When Cd$_{3}$Zn$_{4}$S$_{4}$Se$_{3}$ [R3m] is calculated with SevenNet-l3i5+D3(BJ) (machine-learned potential) (remark: without LO-TO splitting), the highest-frequency Γ mode without LO–TO splitting is 322 cm^-1.
When CsKFCl [P4/mmm] is calculated with PET-MAD-S 1.6 (machine-learned potential) (remark: without LO-TO splitting), the highest-frequency Γ mode without LO–TO splitting is 209 cm^-1.
When YInN$_{2}$ [P3m1] is calculated with PET-OMAD-S (machine-learned potential) (remark: without LO-TO splitting), the highest-frequency Γ mode without LO–TO splitting is 534 cm^-1.
When TiGeO$_{4}$ [F$\bar{4}$3m] is calculated with GGA-PBE (remark: without LO-TO splitting), the highest-frequency Γ mode without LO–TO splitting is 990 cm^-1.
We ran GGA-PBEsol on stannite copper cadmium tin selenide [I$\bar{4}$2m] ((001) in-plane biaxial strain of -0.8%) (remark: without LO-TO splitting) and found that its highest-frequency Γ mode without LO–TO splitting is 226 cm^-1.
When AuCrSe$_{2}$ [P$\bar{3}$m1] is calculated with MACE-MPA-0 (machine-learned potential) (remark: without LO-TO splitting), the highest-frequency Γ mode without LO–TO splitting is 181 cm^-1.
We ran GGA-PBEsol on AgIn [P4/mmm] ((100) in-plane biaxial strain of +0.5%) (remark: without LO-TO splitting) and found that its highest-frequency Γ mode without LO–TO splitting is 127 cm^-1.
When iron diboride [Pnma] ((010) in-plane biaxial strain of +2%) is calculated with PET-OMat-S+D3(BJ) (machine-learned potential) (remark: without LO-TO splitting), the highest-frequency Γ mode without LO–TO splitting is 952 cm^-1.
When TaW2Mo [P2/m] is calculated with EAM (force field) (remark: without LO-TO splitting), the highest-frequency Γ mode without LO–TO splitting is 243 cm^-1.
When bismuth antimonide [R3m] ((11$\bar{2}$0) in-plane biaxial strain of +4.5%) is calculated with PBE+D3(BJ) (remark: without LO-TO splitting), the highest-frequency Γ mode without LO–TO splitting is 127 cm^-1.
We ran revPBE on AlB2-type VB2 [P6/mmm] (remark: without LO-TO splitting) and found that its highest-frequency Γ mode without LO–TO splitting is 908 cm^-1.
When AlCu [P-6m2] (+1.6% biaxial strain in the (0001) plane) is calculated with SevenNet-l3i5 (machine-learned potential) (remark: without LO-TO splitting), the highest-frequency Γ mode without LO–TO splitting is 300 cm^-1.
When an isolated sheet of tin ditelluride is calculated with r²SCAN (remark: without LO-TO splitting), the highest-frequency Γ mode without LO–TO splitting is 198 cm^-1.
In the lab, unstrained GaN (F-43m) shows a highest zone-centre phonon of 552 cm⁻¹. When zinc blende gallium mononitride [F$\bar{4}$3m] (-1.5% uniaxial strain parallel to [111]) is calculated with GGA-PBE (remark: without LO-TO splitting), the highest-frequency Γ mode without LO–TO splitting is 529 cm^-1.
In the lab, unstrained C (diamond, Fd-3m) shows a highest zone-centre phonon of 1332 cm⁻¹ (single crystal, Raman). When C [Fd-3m] (-0.5% biaxial strain in the (111) plane) is calculated with PET-OMat-S (machine-learned potential) (remark: without LO-TO splitting), the highest-frequency Γ mode without LO–TO splitting is 1263 cm^-1.
We ran rigid-ion Morse (force field) on ordered Mg$_{0.5}$Zn$_{0.5}$O [P4/mmm] (+2% uniaxial strain parallel to [100]) (remark: without LO-TO splitting) and found that its highest-frequency Γ mode without LO–TO splitting is 662 cm^-1.